Simulation summary

formula  symmetry  system  functional  remark  result  expt.
La2Zn5Al3  P-4m2  at 4.5 GPa  DFT-HSE06  doubtful  density of states within about 0.2 eV of the Fermi level 0.313 states/eV per atom  -
Ta-Ni compound TaNi  Pm-3m  -  DFT-r2SCAN  doubtful: a missing or small moment may come from starting with too little spin, or none  density of states within about 0.2 eV of the Fermi level 1.332 states/eV per atom; mean Fermi velocity 3.413 10⁵ m/s  -
Zn-Ni-Mn-Ga compound Zn4NiMnGa2  P4/mmm  -  PBEsol+SOC  not the ground state  density of states within about 0.2 eV of the Fermi level 0.532 states/eV per atom; largest spin moment on one atom 3.306 μB; largest orbital moment on one atom, in size 0.016 μB  -
La2Ir3GeSi4  P-4m2  at 1.5 GPa  BEEF-vdW  -  density of states within about 0.2 eV of the Fermi level 0.547 states/eV per atom  -
Zr-Ti-Ga-Bi compound Zr3Ti3GaBi2  P-62m  +2.4% biaxial strain in the (0001) plane  vdW-DF3-opt2  -  density of states within about 0.2 eV of the Fermi level 0.466 states/eV per atom  -
scandium iron antimonide ScFeSb  P63mc  -  DFT-r2SCAN  -  density of states within about 0.2 eV of the Fermi level 0.534 states/eV per atom; spin polarisation near the Fermi level -80.25 %; largest spin moment on one atom 2.252 μB  -
Hf6WSi  Pm-3  -  r2SCAN+rVV10  -  density of states within about 0.2 eV of the Fermi level 1.560 states/eV per atom  -
tantalum molybdenum carbide Ta2Mo4C3  C2/m  -2.4% biaxial strain in the (001) plane  DFT-PBEsol  -  density of states within about 0.2 eV of the Fermi level 0.408 states/eV per atom; energy relative to the unstrained cell 24.17 meV/atom; mean in-plane stress, positive in tension -12.94 GPa  -
Nb-Rh-Cu compound NbRhCu4  F-43m  -  DFT-PBEsol  -  density of states within about 0.2 eV of the Fermi level 0.314 states/eV per atom  -
FeNi  P4/mmm  on the lattice of FePt  r2SCAN-L  -  density of states within about 0.2 eV of the Fermi level 0.913 states/eV per atom; mean Fermi velocity 3.831 10⁵ m/s; spin polarisation near the Fermi level -62.60 %; largest spin moment on one atom 2.999 μB  unstrained Fe0.5Ni0.5 (alloy, Fm-3m): ordered moment = 2.54 μB (single crystal, for Fe, 300 K, disordered, neutron scattering)
L10 CoPt  P4/mmm  -  r2SCAN+SOC  -  density of states within about 0.2 eV of the Fermi level 0.785 states/eV per atom; largest spin moment on one atom 2.143 μB; largest orbital moment on one atom, in size 0.073 μB  ordered moment = 1.7 μB (for Co, on a powder)
Re-Co-Ni compound Re6CoNi  P-6m2  on the lattice of Cu6CoNi  DFT (LDA)  -  density of states within about 0.2 eV of the Fermi level 0.701 states/eV per atom  -
Ti-Mn-Pt-In compound TiMnPtIn  F-43m  on the lattice of TiMnPtAl  TASK  doubtful  density of states within about 0.2 eV of the Fermi level 0.723 states/eV per atom; mean Fermi velocity 3.727 10⁵ m/s; spin polarisation near the Fermi level -46.86 %; largest spin moment on one atom 3.442 μB  -
lead mercury telluride PbHg2Te3  P-3m1  at 3 GPa  TM  -  density of states within about 0.2 eV of the Fermi level 0.285 states/eV per atom  -
Zr-Mo compound Zr7Mo  P4/mmm  -  MS0  -  density of states within about 0.2 eV of the Fermi level 1.491 states/eV per atom  -
ordered SnS1.5Te0.5  P3m1  +3% uniaxial strain along [1-100], other dimensions held  DFT (LDA)  -  density of states within about 0.2 eV of the Fermi level 0.252 states/eV per atom  -
ScCrW4  Cm  at 3 GPa  DFT (LDA)  -  density of states within about 0.2 eV of the Fermi level 0.717 states/eV per atom  -
Sc-Ta-Mo-Ir compound ScTaMoIr  F-43m  -  r2SCAN+SOC  -  density of states within about 0.2 eV of the Fermi level 0.909 states/eV per atom  -
Mn-Co-Zn compound MnCo2Zn3  Cmmm  +1% biaxial strain in the (001) plane  MS0  -  density of states within about 0.2 eV of the Fermi level 0.497 states/eV per atom; spin polarisation near the Fermi level -47.60 %; largest spin moment on one atom 3.485 μB  -
Ti2InAl  P4/mmm  +1.6% biaxial strain in the (100) plane  DFT-HSE06  -  density of states within about 0.2 eV of the Fermi level 0.546 states/eV per atom; mean Fermi velocity 4.320 10⁵ m/s; energy relative to the unstrained cell 6.029 meV/atom; mean in-plane stress, positive in tension 3.316 GPa  -
Ca-Cu-Ga-Al compound Ca2CuGa3Al4  P-4m2  -  r2SCAN+rVV10  -  density of states within about 0.2 eV of the Fermi level 0.209 states/eV per atom  -
Al4Ni3Ag  P-4m2  +1.6% uniaxial strain along [001]  DFT-r2SCAN  -  density of states within about 0.2 eV of the Fermi level 0.318 states/eV per atom; energy relative to the unstrained cell 1.679 meV/atom; uniaxial stress, positive in tension 2.566 GPa  -
Y2BiO2  I4/mmm  -  WC  -  density of states within about 0.2 eV of the Fermi level 0.121 states/eV per atom  -
lithium silver silicide LiAgSi2  P-6m2  -  DFT-r2SCAN  -  density of states within about 0.2 eV of the Fermi level 0.128 states/eV per atom; elastic constant C11 11.18 GPa; elastic constant C12 7.72 GPa; elastic constant C13 0.19 GPa; elastic constant C33 198.1 GPa; elastic constant C44 -2.11 GPa  -